Within PBE, MnP-type nickel monosilicide in Pnma is found to have a lattice constant a of 5.198 Å, a lattice constant b of 3.338 Å, a lattice constant c of 5.637 Å, a density of 5.893 g/cm³, a mean distance to the nearest neighbour of 2.288 Å and a shortest distance between two atoms of 2.288 Å. In the lab, NiSi (Pnma) shows a = 5.173, b = 3.338, c = 5.605 Å (diffraction, on the paper's own axes) and a density of 5.92 g/cm³. Within PBE, 4H-silicon carbide in P6<sub>3</sub>mc is found to have a lattice constant a of 3.094 Å, a lattice constant c of 10.13 Å, a density of 3.171 g/cm³, a mean distance to the nearest neighbour of 1.894 Å and a shortest distance between two atoms other than H of 1.893 Å. In experiments on it, a = 3.08 Å (4H, may contain about 1 at% Al, X-ray diffraction) and the density is 3.2 g/cm³ (4-layer polytype, ceramic, sintered, mixed 4H/6H, powder with 1.69 wt% O). wurtzite AlAs in P63mc was studied in PBEsol, where its lattice constant a equals 4.008 Å, its lattice constant c equals 6.587 Å, its density equals 3.693 g/cm³, its mean distance to the nearest neighbour equals 2.457 Å and its mean distance from As to its 4 nearest neighbours equals 2.460 Å. When AlAs (phase not stated) is measured, the density is 3760 kg/m³ (4 K). Within PBE, P substituting for Ge (site 2 of 5) in Sn3Ge5 in P3m1 (5% P) is found to have a lattice constant a of 4.307 Å, a lattice constant c of 14.14 Å, a mean distance from the doped site to its 4 nearest neighbours of 2.532 Å and a change in volume per atom of -0.167 %.